DFT results

Q: What does DFT-PBE give for Ge5Si7 in P3m1 (-1% uniaxial strain along [1-100]) (remark: doubtful: so small a gap may close between the k-points)?
A: The theoretical electronic band gap is 0.03 eV.

Q: What does DFT (LDA) give for monoclinic Cr3Se4 (+0.8% uniaxial deformation along [010])?
A: The theoretical electronic band gap is 0.00 eV.

Q: What does DFT-PBE give for monoclinic Al2CuNi in No. 10?
A: The theoretical electronic band gap is 0.00 eV.

Task: estimate the PBE+D3(BJ) result for Bi3As5O12 in P1.
Answer: theoretical electronic band gap 2.65 eV

Task: estimate the DFT (r2SCAN) result for Ag3Cu3Al2 in Pm (on the lattice of Ag3Cu3Sn2).
Answer: theoretical electronic band gap 0.00 eV

Task: estimate the rSCAN result for trigonal ordered GaP0.5As0.5 in No. 156 (biaxial ε∥ = +2.4%, (0001) plane).
Answer: theoretical electronic band gap 0.91 eV
Measurements on unstrained GaP0.5As0.5 (alloy, F-43m) find a band gap of 2.0 eV (300 K).

Task: estimate the revPBE result for hexagonal dinickel germanide (Ni2Ge) in No. 194 (at 10 gigapascals).
Answer: theoretical electronic band gap 0.00 eV

Q: What does DFT (LDA) give for monoclinic Br4MnZn in No. 10?
A: The theoretical electronic band gap is 1.06 eV.

Q: What does DFT-PBEsol give for monoclinic ordered Hf0.5Ti0.5O2 in No. 5?
A: The theoretical electronic band gap is 2.52 eV.
Measurements on Hf0.5Ti0.5O2 (orthorhombic, Pbcn) find an optical gap of 3.42 eV (film, annealed, indirect allowed transition, XPS Hf:Ti 0.38:0.62, optical absorption).

Q: What does HSE06@PBE give for orthorhombic strontium stannate in No. 62?
A: The theoretical electronic band gap is 3.04 eV.
Experimentally, it has a band gap of 4.1 eV.

Q: What does DFT-PBEsol give for orthorhombic CoFePt2 in No. 47?
A: The theoretical electronic band gap is 0.00 eV.

Task: estimate the PBE0@PBE result for monoclinic ordered Rb0.4K0.6Cl in No. 12.
Answer: theoretical electronic band gap 7.24 eV

Task: estimate the rev-vdW-DF2 result for GeVCSn in R3m (at 8 GPa).
Answer: theoretical electronic band gap 0.00 eV

Task: estimate the DFT-PBEsol result for orthorhombic ordered Sn0.5Ge0.25Si0.25 in No. 25 (-0.75% uniaxial deformation along [100]).
Answer: theoretical electronic band gap 0.00 eV

Task: estimate the HSE03 result for cubic BaBiNaO6Ti in No. 216.
Answer: theoretical electronic band gap 1.98 eV

Q: What does GW (G₀W₀@PBE) give for monoclinic PbSSeSn in No. 6?
A: The theoretical electronic band gap is 0.82 eV.

Task: estimate the DFT-PBE result for AlGaNSb in Pc (+0.5% uniaxial strain along [001]).
Answer: theoretical electronic band gap 0.00 eV

Task: estimate the HSE06@PBE result for monoclinic AlGaO3 in No. 8 (biaxial ε∥ = +2%, (100) plane).
Answer: theoretical electronic band gap 4.55 eV
In experiments on AlGaO3 (alloy, R-3c), the band gap is 6.45 eV (film, XPS energy-loss onset).

Task: estimate the GW (G₀W₀@PBE) result for cubic ordered Ba0.5Sr0.5Hf0.5Ti0.5O3 in No. 216.
Answer: theoretical electronic band gap 3.90 eV

Q: What does DFT-PBEsol give for monoclinic Nb3O8W in No. 10 (-3% uniaxial deformation along [010])?
A: The theoretical electronic band gap is 0.00 eV.

Q: What does hybrid DFT (HSE06) give for trigonal ordered Cd0.75Zn0.25Se in No. 156?
A: The theoretical electronic band gap is 1.69 eV.

Task: estimate the DFT (r2SCAN) result for cubic O6ScSn2Ta in No. 225 (at 20 gigapascals).
Answer: theoretical electronic band gap 2.14 eV

Q: What does PBE+D3(BJ) give for trigonal ordered Ti0.8Zr0.2Se2 in No. 164?
A: The theoretical electronic band gap is 0.00 eV.

Q: What does PBE+D3 give for tellurium-I (remark: doubtful: so small a gap may close between the k-points)?
A: The theoretical electronic band gap is 0.09 eV.
Experiment gives it a band gap of 0.32 eV (300 K, direct).